DFT results

Task: estimate the MACE-MPA-0 (machine-learned potential) result for ordered ZnGeP$_{0.5}$As$_{1.5}$ (space group C2).
Answer: B$_0$ 67 GPa

Q: What does PBEsol+SOC give for Ta4RhAu3 (space group I4/mmm)?
A: The density of electronic states g(E) within roughly 0.2 eV on either side of the Fermi level is 0.608 states/eV per atom.

Q: What does DFT (PBEsol) give for Rb$_2$K$_2$BeAsP (space group R3m) (-1% uniaxial strain along [11-20])?
A: The V/N is 34.2 Å³ per atom.

Task: estimate the hybrid DFT (HSE06) result for CaLaAgTe3 (space group P21/m).
Answer: calculated direct gap E$_g$,dir 1.496 eV

Q: What does MACE-MPA-0 (machine-learned potential) give for BaLuO$_6$I (space group P312) (+3% biaxial strain in the (0001) plane, other dimensions held)?
A: The energy relative to the unstrained structure is 20.41 meV atom⁻¹ and the average of the two in-plane principal stresses (tension taken as positive) is 6.012 GPa.

Q: What does BEEF-vdW give for MgSiPAs (space group I2$_1$2$_1$2$_1$)?
A: The E$_{form}$ is -0.37 eV per atom.

Task: estimate the r2SCAN+rVV10 result for WVSe$_2$Te$_2$ (space group P3m1) (remark: without LO-TO splitting).
Answer: highest phonon wavenumber at q = 0 (without LO–TO splitting) 334 cm^-1

Task: estimate the hybrid DFT (HSE06) result for CdSiF$_6$ (space group R$\bar{3}$) (+2% biaxial strain in the (10-10) plane).
Answer: frequency of the lowest Γ-point optical mode (negative values denote imaginary frequencies) 76.07 cm^-1

Q: What does DFT (r2SCAN) give for RhCu (space group R$\bar{3}$m) (on the lattice of PtCu)?
A: The spin polarisation near the Fermi level is -38.10 % and the largest atomic spin magnetic moment is 0.516 Bohr magnetons.

Task: estimate the N12 result for TiSi$_4$TaC$_6$ (space group P3m1) (+2.4% biaxial strain in the (10-10) plane).
Answer: calculated band gap E$_g$ 0.00 eV

Q: What does HISS give for Sn$_2$AsSe (space group R$\bar{3}$m)?
A: The calculated band gap E$_g$ is 0.00 eV.

Task: estimate the DFT-LDA result for YRu$_2$SiP (space group I4mm) (on the lattice of YFe2SiP).
Answer: density of electronic states g(E) within roughly 0.2 eV on either side of the Fermi level 0.412 states/eV per atom

Task: estimate the r2SCAN0 result for brookite TiO$_2$ (+6.75% shear strain between [100] and [001]).
Answer: calculated band gap E$_g$ 4.98 eV
In the lab, unstrained TiO2 (brookite, Pbca) shows a band gap of 3.0 eV.

Task: estimate the DFT (r2SCAN) result for Bi$_2$VSbO$_8$ (space group I$\bar{4}$).
Answer: calculated band gap E$_g$ 2.66 eV

Q: What does DFT (r2SCAN) give for L12-ordered CoPt$_3$ (+1.2% shear strain between [110] and [001])?
A: The avg. NN distance r$_{NN}$ is 2.725 angstrom, the d$_{min}$(Pt–first shell) is 2.725 angstrom and the maximum distance from Pt to its first-shell neighbors is 2.748 angstrom.

Task: estimate the HSE03 result for Ga$_2$BiSbSe$_8$ (space group Cmmm).
Answer: calculated band gap E$_g$ 0.00 eV

Task: estimate the hybrid DFT (HSE06) result for CuSO$_4$ (space group I$\bar{4}$) (on the lattice of AgSO4).
Answer: largest atomic spin magnetic moment 0.815 Bohr magnetons
In experiments on unstrained CuSO4 (Pnma), the ordered moment is 1 μB (for Cu, roughly, by neutron diffraction).

Task: estimate the DFT (PBEsol) result for Cu$_4$HgO$_5$ (space group I4/m).
Answer: B$_0$ 122 GPa

Q: What does DFT (PBEsol) give for IrPd$_3$In$_4$ (space group P4/mmm)?
A: The E$_{form}$ is -0.40 eV per atom.

Q: What does mBEEF give for MoRuIrO$_6$ (space group P3m1)?
A: The E$_{form}$ is -1.08 eV per atom.

Q: What does r2SCAN+SOC give for HfZrSn (space group I4mm)?
A: The E$_{form}$ is -0.40 eV per atom.

Task: estimate the CHGNet 0.3.0 (machine-learned potential) result for CoSn$_2$ (space group I4/mcm) (-1.5% uniaxial strain along [110]).
Answer: frequency of the lowest Γ-point optical mode (negative values denote imaginary frequencies) 29.20 cm^-1

Q: What does WC give for CsNbO$_3$ (space group R3m) (remark: doubtful)?
A: The direction-averaged hole mass m$_h$ (harmonic mean) is 2.205 m0.

Q: What does rVV10 give for VOCl (space group Pmmn)?
A: The magnetization M is 0.67 μ_B/atom.

Task: estimate the DFT (r2SCAN) result for TiPtNiZn (space group I-4m2) (-1.5% uniaxial strain along [100]).
Answer: lattice constant c 7.315 angstrom, ρ 11.30 g/cm3, avg. NN distance r$_{NN}$ 2.629 angstrom, d$_{min}$(Pt–first shell) 2.643 angstrom, maximum distance from Pt to its first-shell neighbors 2.716 angstrom and average lateral strain 0.655 %

Q: What does DFT (PBEsol) give for Zr$_2$N (space group P4$_2$/mnm)?
A: The density of electronic states g(E) within roughly 0.2 eV on either side of the Fermi level is 0.523 states/eV per atom, the Drude plasma energy ħω_p averaged over directions is 4.027 eV, the in-plane Drude plasma frequency is 3.323 eV, the c-axis Drude plasma frequency is 5.154 eV, the ρ × λ (directional average) is 14.06 10⁻¹⁶ Ω m² and the in-plane ρ$_0$ × λ (⊥ c) is 20.61 10⁻¹⁶ Ω m².

Task: estimate the DFT (PBEsol) result for BaWSe$_4$ (space group I4$_1$/amd) (+1% biaxial strain in the (001) plane).
Answer: calculated band gap E$_g$ 0.95 eV

Task: estimate the DFT-LDA result for ordered NaMg$_{0.5}$Hg$_{0.5}$F$_3$ (space group R3) (+0.5% uniaxial strain along [1-100]).
Answer: energy relative to the unstrained structure 0.061 meV atom⁻¹ and σ (uniaxial, tension positive) 0.315 GPa

Task: estimate the rev-vdW-DF2 result for PtS$_2$ (space group R$\bar{3}$m) (-1.2% biaxial strain in the (0001) plane).
Answer: V/N 18.9 Å³ per atom
In the lab, unstrained PtS2 (P-3m1) shows a volume of 18.26 Å³/atom (diffraction).

Task: estimate the DFT (r2SCAN) result for HgSn4S5 (space group R-3m).
Answer: V/N 23.8 Å³ per atom

Q: What does PET-OMAD-S (machine-learned potential) give for HgBe$_3$S$_3$Se (space group R3m)?
A: The elastic constant C$_{44}$ is 38.19 GPa, the Hill-averaged Poisson ratio is 0.269, the aggregate compressional wave velocity V$_P$ is 5.176 km/s, the isotropic aggregate V$_S$ is 2.909 km/s and the Debye temperature (elastic) is 373.2 K.

Q: What does EAM (force field) give for TaPd2Ni (space group P4/mmm) (remark: doubtful: it relaxed to a cell whose proportions differ from the given one's by over 8%)?
A: The V/N is 14.7 Å³ per atom.